When Hf2WTiO8 in C2/m (+0.8% biaxial strain in the (010) plane) is calculated with SCAN (remark: doubtful), the electronic DOS in a window of about ±0.4 eV centered on the Fermi energy is 0.504 states/eV per atom.
We ran LDA on vacancy-ordered double perovskite cesium zirconium iodide ((001) in-plane biaxial strain of +1.6%) and found that its V/N is 40.4 Å³ per atom.
We ran PBE on ordered Hf$_{0.25}$Zr$_{0.75}$O$_2$ in Amm2 ((001) in-plane biaxial strain of +1.5%) and found that its electron band mass is 0.82 mₑ.
When rock-salt SnS in Fm-3m is calculated with vdW-DF-cx, the Voigt–Reuss–Hill shear modulus is 35.24 GPa, the Young's modulus (Voigt–Reuss–Hill average) is 89.46 GPa, the C$_{11}$ is 163.3 GPa, the C$_{12}$ is 15.25 GPa, the C$_{44}$ is 20.36 GPa and the Hill-averaged Poisson ratio is 0.269. As measured, SnS (Pnma) has a shear modulus of 23.11 GPa (polycrystal, 97% dense, ultrasonic speeds), a Young's modulus of 39.6 GPa (ultrasonic pulse echo) and a Poisson's ratio of 0.37 (ultrasonic pulse echo).
When Mg2SiO4 in P-3m1 is calculated with MACE-MPA-0 (machine-learned potential), the E$_f$ is -2.64 eV atom⁻¹. As measured, Mg2SiO4 (forsterite, Pnma) has a formation enthalpy of -2178 kJ/mol, or -3.225 eV/atom (298 K).
We ran PBE+D3(BJ) on HfSSe in P2/m (+2.25% biaxial strain in the (100) plane) and found that its longest S–neighbour distance in the first coordination sphere is 2.567 Å and its strain perpendicular to the (100) plane is -0.939 %.
We ran optB86b-vdW on dicobalt phosphide in Fm$\bar{3}$m and found that its lowest zone-center optical phonon frequency (negative if imaginary) is 304.4 cm⁻¹.
When CdZnGa4O8 in F-43m (on the lattice of CdZnAl4O8) is calculated with WC, the calculated VBM–CBM gap is 2.41 eV.
When HfV2TiSi4 in Pmm2 (at 10 GPa) is calculated with MACE-MPA-0 (machine-learned potential), the V/N is 13.4 Å³ per atom.
When ordered Sn$_{0.5}$Ge$_{0.5}$Ti$_2$O$_6$ in C2 is calculated with SevenNet-0 (machine-learned potential), the V/N is 18.9 Å³ per atom.
We ran GLLB-SC on h-boron nitride in P6$_3$/mmc (uniaxially strained by +1.6% along [11$\bar{2}$0]) and found that its calculated smallest valence-to-conduction band gap at the same k-point is 6.313 eV. Measurements on BN (hexagonal (layered), P63/mmc) find a smallest direct gap of 6.42 eV (film, 300 K, photocurrent excitation spectroscopy).
We ran PBEsol on anti-CdCl2-type cesium oxide ((0001) in-plane biaxial strain of -3.6%) (remark: without LO-TO splitting) and found that its highest optical phonon frequency at Γ is 316 cm⁻¹.
We ran TPSS on technetium mononitride in P6$_3$/mmc and found that its electronic DOS in a window of about ±0.2 eV centered on the Fermi energy is 0.653 states/eV per atom and its mean carrier speed at the Fermi energy is 5.376 10⁵ m/s.
When ordered Hf$_{0.5}$Ti$_{0.5}$VO$_4$ in Imm2 is calculated with PW91, the magnetization M is 0.17 μ_B/atom.
When Mg2AsTe2 in P63/mmc (at 3 GPa) is calculated with TPSS, the electronic DOS in a window of about ±0.2 eV centered on the Fermi energy is 0.692 states/eV per atom.
We ran vdW-DF-cx on spinel V$_2$CuS$_4$ (external pressure of 6 GPa) and found that its magnetization M is 0.00 μ_B/atom.
When HgCdC2O6 in R-3 is calculated with PBE, the electron band mass is 0.60 mₑ.
We ran PBE on a sheet of C (-2% uniaxial strain in its plane, at right angles to a shortest lattice vector) (remark: doubtful: the k-mesh, or the interpolation on it, may be too coarse; without LO-TO splitting) and found that its highest optical phonon frequency at Γ is 1637 cm⁻¹.
We ran PET-OMat-S (machine-learned potential) on PbSi7 in Amm2 and found that its V/N is 22.5 Å³ per atom.
When Ba2ZrTiO6 in Amm2 (+2.25% shear strain between [010] and [100]) is calculated with LDA, the electron band mass is 0.71 mₑ.
When hexagonal tungsten trioxide in P6/mmm (external pressure of 5 GPa) is calculated with SevenNet-0 (machine-learned potential), the V/N is 15.2 Å³ per atom. In the lab, WO3 (P6/mmm) at ambient pressure shows a volume of 14.99 Å³/atom (diffraction).
When indium bismuthide in P4/nmm is calculated with r2SCAN+rVV10, the calculated VBM–CBM gap is 0.00 eV.
When TiSSe in P$\bar{3}$m1 is calculated with PBE+D3(BJ), the V/N is 19.1 Å³ per atom.
We ran PET-MAD-S 1.6 (machine-learned potential) on In2GaPAs2 in P3m1 and found that its bulk modulus is 61 GPa.
When SnZrBa$_2$O$_6$ in Fm$\bar{3}$m is calculated with r2SCAN+SOC, the V/N is 14.5 Å³ per atom.
When Pb4Sn2P2O13 in Imm2 is calculated with LDA, the hole eff. mass (directional harmonic avg.) is 0.853 mₑ.
We ran PBE on a nanosheet of tantalum diselenide (uniaxial ε = +0.75% along the shortest lattice translation) and found that its average nearest-neighbor distance is 2.611 Å, its vertical height h between the lowest and highest atoms is 3.349 Å, its shortest bond length from Se to its first coordination sphere is 2.611 Å, its longest Se–neighbour distance in the first coordination sphere is 2.619 Å and its transverse in-plane strain ε$_{trans}$ is -0.260 %.
We ran rigid-ion Morse (force field) on SnSi2GeO8 in P-1 and found that its V/N is 9.5 Å³ per atom.
When ZnCd$_2$S$_3$ in I$\bar{4}$m2 ((001) in-plane biaxial strain of -3%) is calculated with Stillinger-Weber (force field), the E(ε) − E(0) is 16.91 meV atom⁻¹ and the average in-plane stress (tensile positive) is -3.974 GPa.
When bismuth selenobromide in Pnma is calculated with LDA, the calculated VBM–CBM gap is 1.36 eV. In experiments on it, the optical gap is 1.5 eV (light polarised E parallel to c).
We ran LDA on a sheet of CrAlBr6 (on the lattice of CrFeBr6) and found that its max. atomic spin moment m$_s$ is 3.180 μ_B.
We ran r2SCAN on bcc tin in Im$\bar{3}$m and found that its V/N is 26.9 Å³ per atom. In the lab, Sn (I41/amd) shows a volume of 27.06 Å³/atom (298 K, diffraction).